Calculated properties

Task: estimate the rVV10 result for Hg_Ag in AgS2 (Fmmm) (on 1 of 10 sublattice sites).
Answer: electronic density of states near the Fermi level (within about 0.4 eV) 0.246 states/eV per atom

Task: estimate the r2SCAN+D3(BJ) result for In_Al^0 (site 1 of 2) in Sc2InAl2N5 (Imm2) (pure-element reservoirs, 50-atom supercell).
Answer: ΔE_f 3.16 eV

Q: What does DFT-r2SCAN give for In3Ga2AlN3As3 (Cm)?
A: The electronic density of states near the Fermi level (within about 0.4 eV) is 0.115 states/eV per atom and the ΔH_mix relative to Ga5AlN3As3 (P31m) and In5AlN3As3 (P31m) is -92.03 meV/atom.

Task: estimate the DFT-PBEsol result for the (110) surface of Mn2Fe3Pd3Ni2 (P4mm) (7.6 Å film) (remark: not the ground state).
Answer: surface energy per unit area 2.03 J m⁻²

Q: What does PET-OMat-S (machine-learned potential) give for V_C^0 (site 1 of 3) in Hf4NbC5 (C2/m) (pure-element reservoirs, 30-atom supercell)?
A: The ΔE_f is 1.15 eV.

Task: estimate the DFT-HSE06 result for the (10-10) surface of K2Mg2Si2O7 (P-31m) (4.4 Å film).
Answer: electron affinity (EA) 0.90 eV

Q: What does DFT (LDA) give for a (110)-oriented Ca3Zn2Si4 surface (C2/m) (7.7 Å slab)?
A: The electronic density of states near the Fermi level (within about 0.2 eV) is 0.308 states/eV per atom.

Task: estimate the DFT-PBEsol result for TaNi2Al3 (P4/mmm).
Answer: K_0 171 GPa

Task: estimate the DFT (LDA) result for P_S (next to 3 Hg and 1 Zn) in HgZn3S3Te (P3m1) (on 1 of 12 sublattice sites) (remark: doubtful).
Answer: total spin magnetic moment of the cell 0.499 μ_B and maximum site-projected spin moment 0.082 μ_B

Task: estimate the DFT-HSE06 result for Co_Li^0 in lithium cobalt phosphate (LiCoPO4) (C2/c) (42-atom supercell).
Answer: calculated HOMO-LUMO energy gap ΔE_HL 1.406 eV, total spin magnetic moment of the cell 20 μ_B and maximum site-projected spin moment 2.702 μ_B

Task: estimate the DFT-PBEsol result for Ca2Pt3InGa4 (P-4m2).
Answer: electronic density of states near the Fermi level (within about 0.4 eV) 0.446 states/eV per atom

Q: What does rev-vdW-DF2 give for a (110)-oriented Ca5RhPd4 surface (P4/mmm) (9.9 Å slab) (remark: doubtful: it includes the strain energy of another functional's geometry)?
A: The surface energy per unit area is 0.98 J m⁻².

Task: estimate the PET-OMat-S (machine-learned potential) result for a (101)-oriented EuFe2Si2 surface (I4/mmm) (10.9 Å slab).
Answer: surface energy per unit area 1.77 J m⁻²

Q: What does PBEsol+DMFT give for a (100)-oriented Sc2CoSi2 surface (P4/mbm) (6.1 Å slab)?
A: The maximum dynamically screened moment of a d shell in the paramagnetic state is 0.165 μ_B, the largest instantaneous d-shell moment m_inst is 1.387 μ_B and the quasiparticle mass renormalisation is 1.106.

Task: estimate the DFT-r2SCAN result for silver thioarsenate (Ag3AsS4) (Pmn21).
Answer: unit-cell parameter a 7.809 Å, lattice constant b 6.982 Å, c lattice constant 6.606 Å, mass per unit volume 4.857 g cm⁻³, mean distance to the closest neighbouring atom 2.317 Å and mean interatomic distance between silver and its 4 nearest neighbouring atoms 2.555 Å
Experiment gives it a = 7.801, b = 6.973, c = 6.567 Å (diffraction, on the paper's own axes).

Q: What does DFT-HSE06 give for a (010)-oriented Cd5SSeTe3 surface (Cm) (6.7 Å slab)?
A: The ionization energy is 5.96 eV.